Simulation summary

compound, symmetry, system, functional, remark, result, observed
WRu, P4/mmm, -, DFT-PBEsol, -, density of states within about 0.2 eV of the Fermi level 0.972 states/eV per atom; mean Fermi velocity 6.074 10⁵ m/s, -
Hf2ZrSnSe8, -, "sheet, -0.5% biaxial strain in its plane", DFT-PBEsol, -, "energy relative to the unstrained cell 0.557 meV/atom; mean in-plane stress, positive in tension -0.404 N/m", -
Hg2AsI, R3m, -, vdW-DF-C09, -, volume 30.8 Å³ per atom, -
ordered Ge0.5Si0.5O2, C2, cell parameters taken from SnSiO4, DFT-PBEsol, -, mean distance to the nearest neighbour 1.659 Å; mean distance from the Ge site to its 4 nearest neighbours 1.744 Å, -
WTiO4, Cmmm, -1% (010) biaxial strain, DFT (LDA), -, density of states within about 0.2 eV of the Fermi level 0.592 states/eV per atom, -
ordered Zr0.125Ti0.875Si, Pmmm, -, DFT-PBE, doubtful: it includes the strain energy of another functional's geometry, energy of formation -0.52 eV per atom, -
La6Mn23C, Fm-3m, -, DFT-PBE, -, net moment 1.12 μB per atom, -
NiCu2, I4/mmm, -, PET-OMat-S (machine-learned potential), -, energy of formation 0.01 eV per atom, -
WPF, P-6m2, -, rev-vdW-DF2, -, energy of formation -0.43 eV per atom, -
InAl2P3, I-4m2, -, GW (G0W0 from PBEsol), -, computed smallest direct gap 2.476 eV, -
tantalum diarsenide, C2/m, "(010) biaxial strain, ε∥ = +1.6%, ε⊥ = 0", DFT-PBEsol, without LO-TO splitting, top optical phonon 259 cm⁻¹, "unstrained TaAs2 (monoclinic, C2/m): highest zone-centre phonon 286.3 cm⁻¹ (single crystal, 10 K, polarized Raman scattering)"
TaSi3C4, P3m1, -, SevenNet-0 (machine-learned potential), without LO-TO splitting, top optical phonon 819 cm⁻¹, -
thallium indium disulfide-III, -, -, DFT-PBEsol, without LO-TO splitting, top optical phonon 279 cm⁻¹, -
ScPb2SbO6, P4/mmm, +2.4% (100) biaxial strain, MACE-MPA-0 (machine-learned potential), -, volume 14.3 Å³ per atom, -
CuAuRe2O8, I-4, -, PBEsol+U, -, computed band gap 1.10 eV, -
ordered W0.5Mo0.5Se2, -, "sheet, +2% in-plane biaxial strain", PET-MAD-S 1.6 (machine-learned potential), -, "energy relative to the unstrained cell 10.65 meV/atom; mean in-plane stress, positive in tension 2.531 N/m", -
Ca2ScNbO6, P4/mmm, -, PW91, -, energy of formation -3.03 eV per atom, -
zirconium mononitride, P63/mmc, P63/mmc starting geometry, DFT-PBE, -, density of states within about 0.2 eV of the Fermi level 0.264 states/eV per atom, -
W3ReSSe7, P3m1, -, PET-MAD-S 1.6 (machine-learned potential), doubtful: it includes the strain energy of another functional's geometry, energy of formation -0.51 eV per atom, -
GaBi, R-3m, -, r2SCAN+SOC, -, energy of formation 0.31 eV per atom, -
CaCu2O2, I41/amd, uniaxial strain ε = +1.6% along [110], DFT (LDA), -, volume 12.3 Å³ per atom, -
MoSTe, -, "sheet, uniaxial strain of +2% parallel to the shortest primitive vector", DFT-PBEsol, -, "hole mass (harmonic mean over directions) 3.425 m_e; energy relative to the unstrained cell 4.021 meV/atom; uniaxial stress, positive in tension 1.957 N/m", -
GST124, -, sheet, DFT-HSE06, doubtful, electron affinity 4.63 eV, -
AlScInN3, P3m1, -, DFT-PBE, -, density 5.747 g/cm³; mean distance to the nearest neighbour 2.190 Å; lattice constant a 3.151 Å; lattice constant c 7.689 Å; mean distance from the Al site to its 6 nearest neighbours 2.135 Å, -
ThIr2Si2, P4/nmm, -, SevenNet-0 (machine-learned potential), without LO-TO splitting, top optical phonon 386 cm⁻¹, -
MgNd2Cu2, P4/mbm, -0.8% (001) biaxial strain, DFT-PBEsol, -, net moment 1.49 μB per atom, -
TlO4Cl, F-43m, +1.5% (110) biaxial strain, SevenNet-l3i5 (machine-learned potential), -, volume 19.9 Å³ per atom, unstrained TlO4Cl (F-43m): volume 18.36 Å³/atom (diffraction)
WSnSe4, P-6m2, -, PBE+D3(BJ), -, lattice constant a 3.499 Å; lattice constant c 12.63 Å; density 7.665 g/cm³; mean distance to the nearest neighbour 2.643 Å, -
PbGeCSe, P3m1, -, DFT (LDA), -, energy of formation 0.39 eV per atom, -
cubic perovskite LAO, -, -0.8% (001) biaxial strain, DFT-PBEsol, -, computed smallest direct gap 3.447 eV, "unstrained LaAlO3 (R-3c): band gap 5.6 eV (single crystal, optical measurement)"
Ti2TaNi2PdGe3, Amm2, +0.75% biaxial strain in the (001) plane, SevenNet-l3i5 (machine-learned potential), -, volume 14.8 Å³ per atom, -
rutile (titania), -, -, DFT (LDA), without LO-TO splitting, top optical phonon 825 cm⁻¹, "highest zone-centre phonon 826 cm⁻¹ (rutile, single crystal, B2g mode)"